Formula; Space group; Case; Theory; Remark; Result; expt.
ScTi3Zn4; Im-3m, no. 229; -; PBEsol; -; "density 5.99 g/cm³; energy above competing phases 44 meV/atom; states at Fermi level 0.81 per eV per atom"; -
Hg3V2O6; P2_1/c, no. 14; -; r²SCAN; -; volume 17.0 Å³ per atom; -
NiPdO3; C2/m, no. 12; -; r2SCAN+U; -; bulk modulus 119 GPa; -
Mg4Te3Se; P-4m2, no. 115; -; HSE06; -; "calculated least direct gap 3.06 eV; calculated band gap with spin-orbit coupling 2.78 eV"; -
Rb3MgTiBr9; P63; -; r2SCAN with independent particles and HSE06's gap, where absorption reaches 1 per μm; by direct transitions alone, 0.12 eV above the indirect gap; photon energy at which absorption reaches 1 per μm 2.93 eV; -
Cs5NiO4; Pbca, no. 61; -; r2SCAN+U; the magnetic order is undecided; "largest atomic moment 1.85 μB; magnetisation 0.00 T; lead of parallel spins over the best other order -1 meV per magnetic atom"; -
WB; P6_3/mmc, no. 194; -; r²SCAN; -; "depth of absorption at 30.4 nm by TDDFT 21.4 nm; depth of absorption at 58.4 nm by TDDFT 5.6 nm; reflectance at 30.4 nm by TDDFT 0.38 %; reflectance at 58.4 nm by TDDFT 40.4 %"; -
CoAl(BO3)2; P2/c, no. 13; -; r²SCAN; -; "Debye mean of the sound speeds 6.62 km/s; highest sound speed in any direction 11.41 km/s; lowest sound speed in any direction 5.21 km/s; acoustic impedance of a polycrystal 43.6 MRayl; least lattice thermal conductivity at 300 K by Cahill's model 1.84 W/(m K)"; -
LiMgAlF6; P42nm; temperature: 300; Boltzmann equation in r2SCAN; -; "mean lattice thermal conductivity in r2SCAN at 300 K 7.1 W/(m K); lattice thermal conductivity in its worst direction at 300 K by the Boltzmann equation in r2SCAN 6.82 W/(m K); ratio of the best direction's lattice thermal conductivity to the worst's at 300 K by the Boltzmann equation in r2SCAN 1.06; mean width of the phonons, as a share of their frequency, at 300 K by the Boltzmann equation in r2SCAN 2.30 %; share of the lattice thermal conductivity that is tunnelling between modes at 300 K by the Boltzmann equation in r2SCAN 11.00 %"; -
MnFe5Si2; P4/mmm; -; r²SCAN; -; calculated band gap 0.00 eV; -
MgRu2Zn; I4/mmm, no. 139; -; r²SCAN; -; volume 14.7 Å³ per atom; -
CaTa2O6; Pmn2_1, no. 31; -; r2SCANh; -; volume 12.8 Å³ per atom; CaTa2O6 (Pnma): volume = 12.41 Å³/atom (diffraction)
SmBiV2W2O12; P21; -; r2SCAN+U; -; "density 7.78 g/cm³; energy above competing phases 2 meV/atom"; -
NbW3; Fm-3m, no. 225; -; r²SCAN; -; volume 16.3 Å³ per atom; -
Cd4Mn5SbTe8; I-4m2, no. 119; -; r2SCAN+rVV10; -; "shear modulus 8 GPa; Young's modulus 22 GPa"; -
Ni14O15; I4/m; -; r²SCAN; -; "largest atomic moment 1.60 μB; magnetisation 0.00 T; size of the spin polarisation at Fermi level 0.00 %; lead of parallel spins over the best other order -109 meV per magnetic atom"; -